WPtPd (Imm2) was studied in r²SCAN, where its DOS within ~0.2 eV of E$_F$ equals 0.523 states/eV per atom and its mean Fermi velocity ⟨v$_F$⟩ equals 5.405 10⁵ m/s.

C15 YAl$_2$ was studied in PBEsol, where its DOS within ~0.2 eV of E$_F$ equals 0.599 states/eV per atom and its melting temperature T$_m$ equals 1793 K. When it is measured, the melting point is 1758 K.

ordered Hf$_{0.5}$Ti$_{0.5}$Si$_{0.5}$Ge$_{0.5}$ (#6) (biaxial ε$_∥$ = -3%, (001) plane) was studied in PW91, where its DOS within ~0.2 eV of E$_F$ equals 0.363 states/eV per atom.

Within r²SCAN, a sheet of ZrPbPBr is found to have a DOS within ~0.2 eV of E$_F$ of 0.355 states/eV per atom.

KYCo$_2$O$_6$ (#123) was studied in PBEsol, where its DOS within ~0.2 eV of E$_F$ equals 0.675 states/eV per atom, its electron spin polarization in an energy window around E$_F$ equals -44.52 % and its largest atomic spin magnetic moment equals 1.363 Bohr magnetons.

AuCuSnBi (#156) was studied in PBEsol, where its DOS within ~0.2 eV of E$_F$ equals 0.439 states/eV per atom.

Within MS2, CoNi$_3$Si$_4$ (#6) is found to have a DOS within ~0.2 eV of E$_F$ of 0.258 states/eV per atom.

Within PBEsol, SbVS$_4$ (#156) is found to have a DOS within ~0.2 eV of E$_F$ of 0.496 states/eV per atom, an electron spin polarization in an energy window around E$_F$ of 43.00 % and a largest atomic spin magnetic moment of 1.435 Bohr magnetons.